Relaxed structures from a DFT study of Si on Ba's site in BaTiO3 (P4mm)

They can include metastable forms and reference structures, such as a clean host or a free molecule. Learned potentials proposed many of the starting structures, and made any amorphous part.

A periodic cell (Ba11O36SiTi12, charge +2), relaxed in r2SCAN with forces of up to 0.27 eV/Å left:
60
Lattice="-3.972 -7.944 -4.1134 3.972 -7.944 4.1134 -7.944 3.972 4.1134" pbc="T T T"
Ti -5.864 -6.012 -2.199
O -1.935 -11.957 -1.978
O -3.962 -9.967 -1.986
O -5.981 -7.935 -1.99
O -1.949 -7.946 -2
O -7.981 -5.905 -1.984
O -3.951 -5.917 -2.002
Ba -3.979 -7.946 -0.073
Ba -0.012 -11.936 -0.005
Ba -7.962 -3.984 -0.005
Ba -3.993 -3.989 -0.035
Ba -0.012 -3.962 -0.006
O -2.038 -13.85 0.131
O -1.996 -9.925 0.138
O -9.886 -6.018 0.129
O -5.972 -5.984 0.119
O -1.98 -5.977 0.101
O -5.97 -1.963 0.108
O -2.023 -2.022 0.093
O -6.005 -9.974 0.23
Ti -2.039 -5.987 1.92
Ti -10.001 -5.889 1.911
Ti -6.033 -5.942 1.932
Ti -9.952 -2.061 1.912
Ti -5.994 -2.003 1.927
Ti -1.949 -1.938 1.872
Ti -1.991 -9.954 1.96
Ti 1.905 -10.025 2.001
Ti -5.877 -9.837 2.04
Ti 1.886 -5.864 2.019
O -1.966 -11.881 2.123
O -4.006 -9.979 2.124
O 0.038 -9.869 2.106
O -6.015 -7.976 2.137
O -1.998 -7.947 2.124
O -7.921 -5.963 2.128
O -3.965 -5.989 2.077
O 0.036 -6.024 2.121
O -5.962 -3.973 2.066
O -1.961 -3.992 2.08
O -7.921 -1.985 2.123
O -3.978 -1.957 2.076
O -9.863 0.049 2.117
O -6.013 0.033 2.127
Ba -3.959 -3.955 3.809
Ba -3.959 -7.911 4.103
Ba 0.022 -7.938 4.103
Ba -7.943 -3.973 4.079
Ba -0.03 -3.966 4.088
Ba -3.969 -0.03 4.093
O -5.895 -9.872 4.239
O -5.901 -5.902 4.29
O -2.03 -5.903 4.322
O -5.906 -2.034 4.309
Ti -1.884 -6.043 6.142
O -3.974 -5.64 6.46
O -5.643 -3.967 6.469
O -2.303 -3.972 6.484
O -3.97 -2.301 6.477
Si -3.977 -3.972 6.696

A periodic cell (Ba11O36SiTi12), relaxed in r2SCAN with forces of up to 0.22 eV/Å left:
60
Lattice="-3.972 -7.944 -4.1134 3.972 -7.944 4.1134 -7.944 3.972 4.1134" pbc="T T T"
Ti -5.883 -6.026 -2.191
O -1.963 -11.934 -2.012
O -1.92 -7.932 -1.977
O -7.955 -5.95 -2.002
O -3.943 -5.903 -1.979
O -1.948 -3.957 -2.006
O -3.917 -9.951 -1.94
O -5.957 -7.901 -1.936
Ba -3.965 -11.918 0
Ba -3.968 -7.949 -0.017
Ba -0.015 -7.943 -0.014
Ba -7.96 -3.987 -0.046
Ba -3.971 -3.977 0.015
Ba -0.014 -3.991 -0.007
O -2.008 -13.854 0.116
O -5.935 -9.917 0.077
O -1.952 -9.923 0.131
O -9.881 -5.99 0.109
O -1.966 -5.957 0.131
O -5.933 -5.931 0.122
O -5.945 -1.974 0.125
O -1.778 -1.791 0.092
Ti -10.005 -5.893 1.915
Ti -9.995 -2.076 1.886
Ti -6.032 -9.999 2.003
Ti -2.046 -9.975 1.966
O -7.893 -9.874 2.046
Ti -6.002 -5.997 1.96
Ti -2.021 -5.996 1.962
Ti -6.01 -2.016 1.969
O -5.897 -11.872 2.063
O -1.955 -11.886 2.127
O -3.926 -9.899 2.11
O 0.05 -9.905 2.136
O -5.923 -7.9 2.114
O -1.95 -7.91 2.131
O 0.062 -5.991 2.124
O -7.905 -5.946 2.11
O -3.919 -5.928 2.118
O -5.93 -3.926 2.128
O -1.938 -3.913 2.082
O -7.921 -1.983 2.098
O -3.897 -1.958 2.068
Ti -1.976 -1.973 2.073
O -5.986 0.041 2.135
O 2.172 -7.979 2.304
Ba -7.972 -7.988 4.066
Ba -3.95 -7.949 4.076
Ba -0.003 -7.938 4.127
Ba -3.96 -3.969 4.088
Ba -3.96 -0.001 4.09
O -5.915 -9.893 4.195
O -5.936 -5.942 4.223
O -2.013 -5.944 4.27
O -5.945 -2.021 4.261
Ti -6.061 -6.076 6.034
Ti -1.913 -5.96 6.122
Ti -5.973 -1.924 6.117
O -4.001 -5.783 6.422
Si -4.531 -4.535 7.63

A periodic cell (Ba11O36SiTi12, charge +1, atomic moments summing to 0.6 μB), relaxed in r2SCAN with forces of up to 0.38 eV/Å left:
60
Lattice="-3.972 -7.944 -4.1134 3.972 -7.944 4.1134 -7.944 3.972 4.1134" pbc="T T T"
Ti -5.858 -6.037 -2.185
O -1.968 -11.926 -2.009
O -1.932 -7.92 -1.982
O -7.943 -5.945 -2.002
O -3.924 -5.902 -1.986
O -1.951 -3.96 -2.015
O -3.908 -9.932 -1.945
O -5.944 -7.889 -1.94
Ba -3.96 -11.918 0
O -5.939 -9.921 0.032
Ba -7.945 -7.935 0.005
Ba -3.966 -7.943 0.003
Ba -7.937 -3.986 -0.023
Ba -3.975 -3.974 0.031
Ba 0 -3.995 0.008
O -1.977 -13.879 0.112
O -1.956 -9.915 0.129
O -9.91 -5.952 0.103
O -1.966 -5.953 0.13
O -5.923 -5.928 0.117
O -5.939 -1.969 0.131
O -1.727 -1.742 0.064
Ti -10.013 -5.883 1.913
Ti -9.989 -2.087 1.882
Ti -2.057 -9.981 1.961
Ti -6.007 -6.004 1.954
Ti -2.024 -6.005 1.964
Ti -6.018 -2.026 1.972
O -5.906 -11.865 2.076
O -1.95 -11.88 2.116
Ti -6.041 -10.014 2.081
O -7.887 -9.887 2.06
O -3.934 -9.906 2.108
O 0.048 -9.901 2.128
O -5.923 -7.905 2.105
O -1.95 -7.907 2.134
O 0.068 -5.994 2.132
O -7.906 -5.939 2.099
O -3.917 -5.925 2.122
O -5.922 -3.922 2.128
O -1.933 -3.9 2.074
O -7.926 -1.974 2.097
O -3.884 -1.949 2.068
O -5.984 0.052 2.138
Ti -1.978 -1.985 2.198
O 2.205 -7.962 2.325
Si 3.294 -8.631 3.41
Ba -7.982 -7.979 4.042
Ba -3.948 -7.957 4.075
Ba -0.002 -7.943 4.136
Ba -7.958 -3.963 4.082
Ba -3.968 -3.968 4.091
O -5.931 -9.908 4.169
O -5.941 -5.946 4.205
O -2.009 -5.938 4.282
O -5.941 -2.021 4.265
Ti -6.11 -6.129 5.984
Ti -1.876 -5.977 6.13
Ti -5.986 -1.893 6.115
O -3.99 -5.753 6.432

A periodic cell (Ba11O36SiTi12, charge +2), relaxed in r2SCAN with forces of up to 0.23 eV/Å left:
60
Lattice="-3.972 -7.944 -4.1134 3.972 -7.944 4.1134 -7.944 3.972 4.1134" pbc="T T T"
Si -4.274 -8.692 -3.003
O -2.779 -8.082 -2.652
O -5.517 -7.981 -2.139
O -7.825 -6.041 -2.059
O -3.969 -5.756 -2.047
Ti -2.107 -5.821 -2.024
Ti -5.925 -5.873 -1.936
O -1.975 -9.861 -0.153
O -1.995 -6.091 -0.195
O -5.922 -5.965 -0.067
Ba 0.032 -11.886 0.042
Ba -7.933 -7.954 0.038
Ba 0.03 -7.945 0.044
Ba -8.017 -4.008 0.033
O -1.254 -1.467 -0.045
Ba -3.931 -11.949 0.091
Ba -3.978 -3.989 0.051
Ba -3.959 -7.957 0.151
O -1.977 -11.898 2.029
O -7.926 -9.911 2.034
O 0.011 -5.953 2.038
O -8.022 -5.842 2.022
O -5.906 -3.984 2.038
O -2.017 -4.008 2.006
O -7.958 -2.106 2.016
O -3.872 -1.946 1.996
O -5.942 -0.043 1.984
O -5.887 -11.92 2.062
O -3.916 -9.919 2.07
O -1.919 -7.97 2.068
O -9.896 -7.946 2.061
O -5.996 -7.87 2.052
Ti -9.859 -6.092 2.126
Ti -5.858 -5.981 2.139
O -3.976 -5.988 2.078
O -0.072 -2.118 2.052
O -9.845 0.019 2.141
Ti -2.036 -9.934 2.232
O 0.194 -9.939 2.192
Ti -1.877 -6.044 2.219
Ti 2.077 -6.023 2.247
Ti -6.05 -2.023 2.161
Ti -6.042 -10.056 2.268
Ti -2.096 -2.192 2.334
O -1.96 -9.966 4.043
O -1.908 -5.971 4.018
O 2.015 -5.964 4.044
O -5.927 -1.983 3.985
O -5.964 1.838 4.013
O -5.93 -9.856 4.07
Ba -3.951 -7.971 4.149
O -5.944 -5.952 4.131
O -2.002 -2.037 4.113
Ba -7.927 -0.078 4.126
Ba 0.106 -7.964 4.184
Ba -3.975 -4.011 4.191
O -3.881 -6.008 6.001
Ti -5.867 -5.834 6.122
O -5.954 -3.934 6.053
Ti -2.039 -6.022 6.312

A periodic cell (Ba11O36SiTi12, charge +1, atomic moments summing to 0.5 μB), relaxed in r2SCAN with forces of up to 0.12 eV/Å left:
60
Lattice="-3.972 -7.944 -4.1134 3.972 -7.944 4.1134 -7.944 3.972 4.1134" pbc="T T T"
Ti -5.872 -6.031 -2.189
O -1.945 -11.956 -1.978
O -3.976 -9.966 -1.966
O -6.002 -7.922 -1.969
O -1.957 -7.941 -1.974
O -8.004 -5.897 -1.982
O -3.969 -5.903 -1.975
O -1.935 -3.914 -1.99
Ba -0.023 -11.944 -0.005
Ba -3.991 -7.94 -0.05
Ba -7.988 -3.977 -0.011
Ba -4 -3.983 -0.011
Ba -0.023 -3.946 -0.007
O -2.049 -13.841 0.142
O -2.004 -9.92 0.146
O -9.9 -6.009 0.138
O -5.986 -5.971 0.136
O -1.992 -5.961 0.125
O -5.981 -1.96 0.119
O -2.042 -2.023 0.114
O -5.999 -9.948 0.196
Ti -2.049 -5.991 1.95
Ti -10.019 -5.882 1.92
Ti -9.955 -2.047 1.921
Ti -5.991 -1.993 1.949
Ti -1.962 -1.964 1.897
Ti -2 -9.964 1.971
Ti 1.919 -9.992 1.993
Ti -5.918 -9.862 2.016
Ti -6.046 -5.937 1.958
Ti 1.902 -5.884 1.999
O -1.976 -11.861 2.137
O -4.018 -9.971 2.125
O 0.028 -9.86 2.116
O -6.03 -7.976 2.135
O -2.007 -7.927 2.133
O -7.939 -5.955 2.134
O -3.977 -5.974 2.098
O 0.031 -6.014 2.124
O -5.979 -3.966 2.09
O -1.979 -3.963 2.105
O -7.947 -1.982 2.128
O -4.006 -1.952 2.1
O -6.032 0.043 2.126
Ba -3.977 -3.955 3.918
Ba -3.975 -7.917 4.1
Ba 0.027 -7.937 4.11
Ba -7.959 -3.967 4.095
Ba -0.03 -3.969 4.096
Ba -3.989 -0.011 4.098
O -5.911 -9.865 4.248
O -5.936 -5.919 4.269
O -2.021 -5.917 4.287
O -5.941 -2.009 4.275
Ti -1.922 -6.009 6.122
O -3.988 -5.662 6.405
O -5.685 -3.962 6.408
O -2.285 -3.968 6.418
O -3.981 -2.267 6.413
Si -3.993 -3.969 6.968

A periodic cell (Ba25O78SiTi26, charge +2), relaxed in r2SCAN with forces of up to 0.12 eV/Å left:
130
Lattice="11.9159 3.972 0 0 11.9159 -4.1134 3.972 0 12.3402" pbc="T T T"
Ti 5.926 9.928 -2.153
Ti 1.918 10.009 -2.204
Ti 9.913 10.003 -2.156
Ti 9.96 13.978 -2.208
O 0.02 5.94 -2.001
O 1.992 7.908 -2.003
O 5.983 7.905 -2.001
O 4.008 9.914 -2.002
O 7.987 9.894 -2.006
O 2.017 11.914 -2
O 5.983 11.902 -2.011
O 9.949 11.883 -2.005
O 7.954 13.903 -2.002
O 11.921 13.871 -2
Ba 3.985 11.913 -0.066
Ba 3.998 3.987 0.013
Ba 7.964 3.975 0.011
Ba 3.968 7.941 -0.031
Ba 11.92 7.926 0.003
Ba 7.945 7.953 -0.01
Ba 7.964 11.922 -0.04
Ba 11.911 11.908 -0.019
O 2.047 2.038 0.115
O 5.97 1.985 0.108
O 1.992 5.952 0.106
O 5.973 5.963 0.114
O 9.888 6.011 0.121
O 1.974 9.928 0.09
O 5.979 9.92 0.094
O 9.938 9.924 0.113
O 9.942 13.914 0.129
Ti 1.953 1.952 1.91
Ti 2.005 5.924 1.946
Ti 9.989 5.926 1.912
Ti 1.972 9.892 1.906
Ti 5.984 9.902 1.919
Ti 5.966 1.986 1.951
Ti 5.997 5.95 1.955
Ti 9.95 9.905 1.952
Ti 9.94 13.888 1.952
O 3.993 1.981 2.107
O 1.988 3.996 2.108
O 5.966 3.984 2.102
O 9.913 3.976 2.115
O 3.969 5.978 2.109
O 7.934 5.964 2.118
O 11.923 5.992 2.115
O 1.986 7.977 2.107
O 5.966 7.969 2.114
O 9.938 7.966 2.117
O 3.977 9.935 2.064
O 7.939 9.939 2.113
O 11.917 9.944 2.108
O 5.975 11.937 2.07
O 9.928 11.94 2.113
O 11.926 13.918 2.116
Ba 3.977 11.917 3.8
Ba 3.973 3.961 4.056
Ba 7.96 3.98 4.078
Ba 11.908 3.98 4.062
Ba 3.98 7.939 4.054
Ba 7.973 7.932 4.07
Ba 11.92 7.95 4.079
Ba 7.964 11.913 4.056
Ba 11.926 11.908 4.058
O 1.977 1.997 4.215
O 5.978 2 4.209
O 5.956 5.966 4.244
O 9.941 5.967 4.249
O 9.936 9.949 4.249
O 13.911 9.942 4.252
O 5.913 9.991 4.3
O 9.938 13.906 4.256
O 13.96 13.966 4.314
Ti 5.983 1.97 6.028
Ti 13.889 5.936 6.028
Ti 5.969 5.897 6.078
Ti 9.935 5.949 6.076
Ti 6.066 9.835 6.124
Ti 10.006 9.932 6.087
Ti 13.951 9.863 6.086
Ti 13.822 13.804 6.131
Ti 9.939 13.898 6.085
O 3.98 2.011 6.184
O 7.938 2.01 6.23
O 5.963 3.986 6.227
O 9.935 3.998 6.235
O 13.895 3.995 6.181
O 3.973 5.959 6.236
O 7.933 5.989 6.229
O 11.929 5.987 6.232
O 5.902 7.987 6.229
O 9.922 7.981 6.232
O 13.904 7.961 6.231
O 7.912 10.008 6.227
O 11.924 9.961 6.227
O 9.96 11.942 6.239
O 13.971 11.963 6.233
O 11.955 13.963 6.229
O 3.977 10.236 6.458
O 5.657 11.907 6.48
Si 3.983 11.911 6.697
Ba 3.976 3.966 8.191
Ba 7.954 3.979 8.187
Ba 11.913 3.978 8.175
Ba 7.962 7.933 8.221
Ba 11.909 7.949 8.204
Ba 3.977 7.971 8.229
Ba 7.938 11.91 8.238
Ba 11.904 11.897 8.241
O 5.96 5.95 8.347
O 6.013 9.877 8.346
O 9.936 9.92 8.342
O 13.918 9.924 8.337
O 13.855 13.853 8.339
O 5.917 1.925 8.422
O 9.94 5.947 8.359
O 13.962 5.896 8.418
Ti 6.055 2.077 10.245
Ti 9.865 5.949 10.198
Ti 5.909 6.036 10.191
Ti 13.812 6.046 10.244
O 7.925 1.92 10.344
O 5.907 3.909 10.345
O 7.958 5.923 10.337
O 11.965 5.876 10.344
O 13.977 7.884 10.342
O 9.917 3.943 10.354
O 3.986 1.67 10.575
O 14.224 3.969 10.598

A periodic cell (Ba25O78SiTi26), relaxed in r2SCAN with forces of up to 0.12 eV/Å left:
130
Lattice="11.9159 3.972 0 0 11.9159 -4.1134 3.972 0 12.3402" pbc="T T T"
Ti 1.902 9.944 -2.19
Ti 9.907 9.974 -2.153
Ti 5.91 9.925 -2.149
O 8.022 13.907 -2.052
Ti 9.934 13.954 -2.059
O 1.993 7.947 -1.993
O 5.986 7.936 -1.998
O 4.016 9.933 -1.995
O 7.978 9.934 -1.998
O 11.915 9.925 -1.997
O 2.032 11.923 -1.964
O 5.988 11.922 -1.997
O 9.947 11.93 -2.047
O 11.935 13.873 -1.93
Ba 3.96 3.97 -0.022
Ba 7.927 3.968 -0.002
Ba 3.96 7.939 -0.031
Ba 7.929 7.95 -0.016
Ba 11.914 7.91 -0.028
Ba 3.968 11.908 -0.021
Ba 7.94 11.917 -0.02
Ba 11.925 11.895 -0.012
O 2.017 2.014 0.092
O 5.967 1.98 0.111
O 1.984 5.957 0.125
O 5.958 5.956 0.124
O 9.882 6.003 0.121
O 1.991 9.933 0.141
O 5.959 9.932 0.129
O 9.927 9.934 0.11
O 9.93 13.908 0.073
Ti 1.891 1.898 1.889
Ti 9.964 5.896 1.915
Ti 5.896 1.979 1.955
Ti 1.993 5.901 1.964
Ti 5.978 5.955 1.967
Ti 1.984 9.882 1.966
Ti 5.949 9.924 1.966
Ti 9.927 9.882 1.952
Ti 9.927 13.881 1.961
O 4.002 1.982 2.098
O 1.982 3.981 2.109
O 5.968 3.967 2.117
O 3.958 5.962 2.126
O 7.928 5.961 2.119
O 11.914 6 2.143
O 5.949 7.948 2.124
O 1.977 7.963 2.128
O 9.925 7.967 2.116
O 3.972 9.934 2.125
O 7.936 9.936 2.123
O 11.905 9.936 2.12
O 5.953 11.92 2.123
O 9.926 11.945 2.101
O 11.903 13.914 2.11
O 9.906 3.99 2.182
Ba 3.96 3.947 4.079
Ba 7.925 3.982 4.11
Ba 11.923 3.973 4.091
Ba 3.976 7.918 4.086
Ba 7.95 7.941 4.094
Ba 11.91 7.928 4.097
Ba 3.971 11.91 4.096
Ba 7.933 11.915 4.078
Ba 11.882 11.887 4.063
O 5.965 1.984 4.232
O 5.946 5.962 4.242
O 9.924 9.933 4.25
O 9.929 13.896 4.228
O 13.906 13.91 4.227
O 1.979 1.983 4.263
O 9.928 5.967 4.26
O 5.909 9.92 4.274
O 13.89 9.926 4.253
Ti 13.783 13.783 6.039
Ti 5.946 1.979 6.081
Ti 13.888 5.896 6.086
Ti 5.951 5.959 6.086
Ti 9.925 5.95 6.085
Ti 6.022 9.944 6.116
Ti 9.969 9.927 6.092
Ti 13.918 9.852 6.092
Ti 9.836 13.893 6.083
O 3.971 1.99 6.236
O 7.946 1.995 6.213
O 5.947 3.979 6.225
O 9.924 3.977 6.228
O 13.896 3.986 6.244
O 3.954 5.96 6.232
O 7.925 5.974 6.232
O 11.913 5.963 6.248
O 5.902 7.961 6.235
O 9.924 7.955 6.246
O 13.893 7.962 6.249
O 7.918 9.925 6.233
O 11.906 9.944 6.237
O 6.014 11.928 6.176
O 9.933 11.915 6.235
O 13.92 11.94 6.245
O 11.953 13.918 6.242
O 3.936 10.111 6.431
Si 15.323 15.322 7.623
Ba 3.974 3.963 8.212
Ba 7.916 3.959 8.209
Ba 11.881 3.967 8.201
Ba 3.979 7.936 8.233
Ba 7.936 7.93 8.225
Ba 11.906 7.936 8.223
Ba 7.894 11.907 8.208
Ba 11.896 11.915 8.234
O 5.951 5.958 8.344
O 6.001 9.886 8.346
O 9.937 9.937 8.344
O 13.898 9.931 8.342
O 14.098 14.096 8.313
O 5.961 1.989 8.355
O 9.931 5.948 8.357
O 13.893 5.908 8.387
Ti 5.853 1.917 10.22
Ti 5.937 5.934 10.196
Ti 9.905 5.94 10.197
Ti 13.884 6.014 10.226
O 3.988 2.032 10.291
O 7.982 1.992 10.341
O 5.971 3.997 10.346
O 9.942 3.966 10.346
O 7.963 5.96 10.341
O 13.902 7.919 10.339
O 11.947 5.906 10.35
O 14.08 3.938 10.541

A periodic cell (Ba25O78SiTi26, charge +1, atomic moments summing to 0.5 μB), relaxed in r2SCAN:
130
Lattice="11.9159 3.972 0 0 11.9159 -4.1134 3.972 0 12.3402" pbc="T T T"
Ti 5.918 9.933 -2.157
Ti 1.911 10.013 -2.206
Ti 9.914 9.999 -2.164
Ti 9.963 13.979 -2.214
O 0.023 5.942 -2.01
O 1.995 7.905 -2.005
O 5.985 7.906 -2.007
O 4.01 9.914 -2.004
O 7.989 9.895 -2.018
O 2.028 11.911 -1.987
O 5.983 11.898 -2.014
O 9.949 11.883 -2.012
O 7.952 13.899 -2.007
O 11.922 13.86 -1.989
Ba 3.98 11.912 -0.05
Ba 3.99 3.975 -0.009
Ba 7.984 3.974 -0.015
Ba 3.971 7.945 -0.037
Ba 7.949 7.947 -0.029
Ba 11.924 7.904 -0.023
Ba 7.965 11.921 -0.045
Ba 11.913 11.91 -0.024
O 2.049 2.033 0.113
O 5.969 1.983 0.101
O 1.991 5.947 0.099
O 5.974 5.956 0.103
O 9.889 6.008 0.114
O 1.981 9.928 0.104
O 5.978 9.924 0.098
O 9.942 9.92 0.103
O 9.941 13.911 0.126
Ti 1.952 1.944 1.903
Ti 5.964 1.984 1.944
Ti 2.006 5.916 1.943
Ti 6.005 5.943 1.946
Ti 9.999 5.912 1.901
Ti 1.981 9.892 1.926
Ti 5.98 9.901 1.932
Ti 9.951 9.891 1.943
Ti 9.941 13.879 1.949
O 3.995 1.978 2.105
O 1.99 3.989 2.106
O 5.965 3.977 2.097
O 9.905 3.974 2.126
O 3.967 5.971 2.101
O 7.932 5.962 2.111
O 11.924 5.997 2.126
O 1.985 7.967 2.104
O 5.966 7.959 2.105
O 9.936 7.965 2.11
O 3.981 9.932 2.078
O 7.945 9.937 2.105
O 11.918 9.941 2.103
O 5.975 11.934 2.079
O 9.93 11.939 2.11
O 11.924 13.917 2.117
Ba 3.978 11.911 3.902
Ba 3.976 3.954 4.058
Ba 7.957 3.97 4.078
Ba 11.915 3.974 4.063
Ba 3.982 7.931 4.056
Ba 7.971 7.932 4.071
Ba 11.921 7.946 4.082
Ba 7.965 11.906 4.059
Ba 11.926 11.902 4.069
O 1.982 1.995 4.229
O 5.975 1.993 4.217
O 5.957 5.965 4.236
O 9.938 5.966 4.248
O 9.935 9.945 4.241
O 13.912 9.939 4.242
O 9.938 13.904 4.242
O 5.934 9.965 4.254
O 13.94 13.939 4.265
Ti 5.976 1.963 6.046
Ti 13.899 5.929 6.049
Ti 5.971 5.908 6.072
Ti 9.941 5.944 6.074
Ti 6.034 9.865 6.09
Ti 9.991 9.93 6.079
Ti 13.946 9.875 6.08
Ti 13.854 13.836 6.095
Ti 9.937 13.897 6.075
O 3.98 2.01 6.198
O 7.942 2.008 6.228
O 5.962 3.994 6.223
O 9.933 4.001 6.235
O 13.896 3.995 6.197
O 3.972 5.962 6.229
O 7.93 5.991 6.227
O 11.922 5.986 6.231
O 5.901 7.994 6.218
O 9.92 7.984 6.233
O 13.905 7.97 6.227
O 7.907 10.006 6.216
O 11.921 9.96 6.225
O 9.958 11.94 6.233
O 13.969 11.97 6.22
O 11.957 13.962 6.213
O 3.976 10.21 6.391
O 5.681 11.907 6.397
Si 3.983 11.912 6.955
Ba 3.978 3.974 8.19
Ba 7.947 3.978 8.191
Ba 11.914 3.977 8.178
Ba 7.953 7.939 8.212
Ba 11.913 7.946 8.204
Ba 3.975 7.992 8.207
Ba 7.917 11.914 8.215
Ba 11.909 11.91 8.22
O 5.959 5.957 8.339
O 6.016 9.878 8.348
O 9.934 9.924 8.337
O 13.918 9.931 8.328
O 13.854 13.854 8.337
O 5.937 1.946 8.369
O 9.937 5.949 8.351
O 13.944 5.92 8.366
Ti 6.024 2.049 10.205
Ti 5.91 6.031 10.185
Ti 9.874 5.952 10.191
Ti 13.842 6.021 10.203
O 7.922 1.919 10.325
O 5.908 3.902 10.327
O 9.918 3.943 10.343
O 7.961 5.922 10.331
O 11.97 5.877 10.326
O 13.979 7.881 10.323
O 3.988 1.694 10.502
O 14.199 3.969 10.511

A periodic cell (Ba11O36SiTi12, charge +2), relaxed in r2SCAN with forces of up to 0.16 eV/Å left:
60
Lattice="-3.972 -7.944 -4.1134 3.972 -7.944 4.1134 -7.944 3.972 4.1134" pbc="T T T"
O -1.945 -11.974 -1.974
O -3.905 -9.922 -2.023
Ti -5.808 -6.061 -1.887
O -3.9 -5.876 -1.94
O -5.939 -7.894 -1.825
O -5.891 -9.942 -0.008
Ba -3.912 -7.962 0.017
O -5.909 -5.897 0
Ba -7.923 -3.968 -0.043
Ba -3.935 -3.931 0.023
O -1.955 -9.919 0.062
O -9.822 -5.967 0.105
O -1.92 -5.928 0.098
O -5.926 -1.989 0.091
O -1.886 -1.54 0.053
Ti -2.04 -10.008 1.89
Ti -2.014 -5.985 1.912
Ti -10.015 -5.864 1.907
Ti -9.939 -2.071 1.863
Ti -6.016 -2.022 1.947
O -1.965 -11.961 1.955
Ti -6.027 -10.019 2.019
O 0.028 -9.99 2.033
O 1.921 -8.005 1.991
O -5.915 -7.893 2.033
Ti -6.004 -6.022 2.006
O -1.954 -3.862 2.01
O -7.939 -1.975 2.043
O -5.795 -11.832 2.058
O -3.893 -9.894 2.066
O -1.922 -7.9 2.08
O -7.856 -5.938 2.072
O -3.914 -5.922 2.05
O -9.867 -3.94 2.09
O -5.921 -3.916 2.087
O -3.927 -1.909 2.076
O -9.818 0.06 2.077
O -6.058 0.119 2.102
O 0.071 -5.932 2.179
Ti -2.006 -1.947 2.174
Si 2.894 -8.266 3.35
Ba -7.996 -8.078 4.023
Ba -3.917 -7.971 4.019
O 2.626 -6.774 4.01
Ba -3.963 -3.968 4.048
O -5.939 -9.888 4.138
Ba -0.126 -7.901 4.141
O -5.913 -6.005 4.101
Ba -7.964 -3.953 4.053
Ba -0.012 -3.961 4.069
Ba -3.994 0.008 4.104
Ba -7.971 0.117 4.073
O -5.997 -1.955 4.166
O -2.072 -5.881 4.301
Ti -6.125 -6.098 5.909
O -3.895 -1.988 6.02
Ti -6.009 -1.911 5.982
O 0.041 -5.957 6.125
Ti -1.876 -5.905 6.144
O -4.006 -5.327 6.629
